Calculated properties

crystal	symmetry	case	theory	remark	result	observed
CaCoP₂Rh	I4̄m2, #119	biaxially strained by -0.75% in the (100) plane	DFT-PBEsol	-	unit-cell parameter c 9.477 Å; mass density 6.114 g/cc; mean nearest-neighbor separation 2.424 Å; minimum first-shell coordination distance d_min of Ca 2.975 Å; maximum first-shell Ca–neighbour separation r_max 3.075 Å; out-of-plane strain normal to (100) 0.508 %	-
AsCl₂F	Cm, #8	-	HSE06+D3(BJ)	doubtful: it relaxed to a cell whose proportions differ from the given one's by over 8%	theoretical direct gap Eg,dir 5.197 eV; orientationally averaged effective hole mass (harmonic average) 1.521 mₑ	-
ordered MgCu₂Si₀.₅Ge₀.₅S₃Se	Cm, #8	-	DFT-r2SCAN	-	a 10.49 Å; cell length b 7.740 Å; unit-cell parameter c 7.750 Å; mass density 3.979 g/cc; mean nearest-neighbor separation 2.267 Å; β (conventional cell) 90.50 deg	-
C₂₂H₃₂Te₄	P1̄, #2	-	r²SCAN+D3(BJ)-ATM	-	average volume per atom 10.4 Å³/atom	-
Ga3AlO6	Cmc21	-	MS0	-	theoretical VBM–CBM gap 2.69 eV	Al0.5Ga1.5O3 (alloy, monoclinic beta, C2/m): band gap = 5.15 eV (film, XPS energy loss onset)
ordered Al₀.₅Ga₀.₅Te	Cm, #8	-	HSE06+D3	-	minimum first-shell coordination distance d_min of Ga 2.478 Å; maximum first-shell Ga–neighbour separation r_max 2.700 Å	-
HfTa2TiO8	P2/m	at 5 GPa	DFT-r2SCAN	-	average volume per atom 11.5 Å³/atom	-
AlO₃Sb	Cm, #8	in the SbGaO₃ lattice	DFT-PBEsol	doubtful: two programs disagree under PBEsol	orientationally averaged effective hole mass (harmonic average) 1.354 mₑ	-
Zn3Hg2S4Te	Imm2	-	Stillinger-Weber (force field)	-	K0 79 GPa	-
HfPt₂S₈Sn	P2/m, #10	-	r²SCAN+rVV10	-	average volume per atom 20.9 Å³/atom	-
In₃O₇V	R3m, #160	biaxially strained by +1% in the (0001) plane	DFT-PBEsol	-	theoretical direct gap Eg,dir 2.690 eV	-
Cl₅CuFr₂	P4/mmm, #123	-	DFT-r2SCAN	-	net magnetic moment μ 0.15 Bohr magnetons per atom	-
Hg₄Mg₂PbTe₇	R3m, #160	-	PET-MAD-S 1.6 (machine-learned potential)	without LO-TO splitting	highest Γ-point phonon frequency 256 cm^-1	-
Cs₄In₄Po₃Te	Cm, #8	-	PET-MAD-S 1.6 (machine-learned potential)	-	Hill-averaged shear modulus GH 9.44 GPa; Young's modulus (Voigt–Reuss–Hill average) 23.96 GPa; Poisson's ratio (Voigt–Reuss–Hill average) 0.269; speed of sound (longitudinal, polycrystalline) 2.337 km/s; S-wave velocity of the polycrystalline material 1.313 km/s; Debye temperature (elastic) 123.1 K	-
B₂Ir₃Pu	P6/mmm, #191	biaxially strained by +1.6% in the (0001) plane	MACE-MPA-0 (machine-learned potential)	without LO-TO splitting	highest Γ-point phonon frequency 629 cm^-1	-
Mo₂Ta₂W₃	R3̄m, #166	-	r²SCAN+SOC	doubtful: it includes the strain energy of another functional's geometry	E_f -0.13 eV per atom	-
marcasite-type FeSe2	Pnnm	-	DFT-r2SCAN	-	average volume per atom 16.4 Å³/atom	volume = 16.51 Å³/atom (148 K, diffraction)
AlCsS₂	C2/c, #15	-2.25% axial strain in the [010] direction	DFT-PBEsol	-	electron effective mass m* 0.32 mₑ	-
In3AlP2Sb2	Amm2	-	DFT-PBEsol	-	E_f -0.15 eV per atom	-
Ni8AuInSn2	P3m1	at 8 GPa	DFT-r2SCAN	-	relative volume change -4.403 %	-
SnTaVS6	P-31c	-	SevenNet-l3i5 (machine-learned potential)	doubtful: it includes the strain energy of another functional's geometry	ΔE relative to the P312 configuration 0.354 meV atom⁻¹	-
ordered Al₂Sn₀.₅Si₀.₅Te	I4̄, #82	in the Al₄SnSiSe₂ lattice	mBJ	-	orientationally averaged effective hole mass (harmonic average) 0.366 mₑ	-
Mn₂O₅Sr₃	Cmmm, #65	-	DFT-PBEsol	-	DOS near EF (about ±0.2 eV) 0.179 states/eV per atom; spin polarisation of the electronic states near the Fermi level -21.86 %; largest atomic spin magnetic moment 3.129 μB	-
ordered RbO₄I₀.₅Br₀.₅	I4̄m2, #119	-	DFT-r2SCAN	-	mass density 3.669 g/cc; a 5.718 Å; mean first-shell distance at the Rb site 3.128 Å	-